Mg₂Pd₃Si in R-3m, No. 166; AM05; calculated energy gap 0.00 eV
ordered Cu₂SiS₂Te₀.₅Se₀.₅ in Cm, No. 8; SevenNet-0 (machine-learned potential); formation energy per atom -0.35 eV per atom
Pb2O3 in P21/c, at 12 GPa; DFT-r2SCAN; volume per atom 14.1 Å^3/atom [experimental value: Pb2O3 (P21/c) at ambient pressure: volume 15.28 Å³/atom (diffraction)]
CoNi₂Ag in R-3m, No. 166; PBEsol+SOC; net magnetic moment μ 0.71 μB per atom
Sn2PbSi in I-42d; DFT-r2SCAN; density of states N(E) averaged over approximately E_F ± 0.2 eV 0.043 states/eV per atom
Hf2TaNbGe2 in Immm, +4.5% shear strain between [001] and [010]; DFT-PBEsol; density of states N(E) averaged over approximately E_F ± 0.2 eV 0.466 states/eV per atom; strain energy E_s 9.038 meV atom⁻¹; τ 3.571 GPa
AlAu₂Cu₉ in P-3m1, No. 164; EAM (force field); polycrystalline shear wave velocity 1.429 km s⁻¹; θ_D from the mean sound velocity 203.7 K
Pt₂P₃N in P2₁, No. 4, ε_[010] = -1.5%, uniaxial; DFT (LDA); calculated direct gap E_g,dir 0.765 eV
Ga₃GeCN₃ in Pm, No. 6, at p = 4.5 GPa; DFT-PBEsol; volume per atom 11.3 Å^3/atom
Ti6N in Cmmm; DFT-r2SCAN; ρ 4.725 g/cm^3; mean distance to the closest neighbouring atom 2.170 angstrom; a-axis length 4.431 angstrom; unit cell dimension b 8.244 angstrom; c lattice constant 5.795 angstrom; avg. NN distance at the N site (6 neighbors) 2.083 angstrom
ordered InP₀.₂As₀.₈ in I-4m2, No. 119; DFT-PBEsol; G_H 27.37 GPa; Young's modulus (Voigt–Reuss–Hill average) 70.88 GPa; elastic stiffness coefficient c11 100.1 GPa; elastic stiffness coefficient c12 27.35 GPa; elastic stiffness coefficient c13 45.69 GPa; elastic stiffness coefficient c33 80.98 GPa
Cs₄H₄SeS₃ in Cm, No. 8; DFT-r2SCAN; mean high-frequency relative permittivity 2.727; long-wavelength index of refraction (isotropic average) 1.651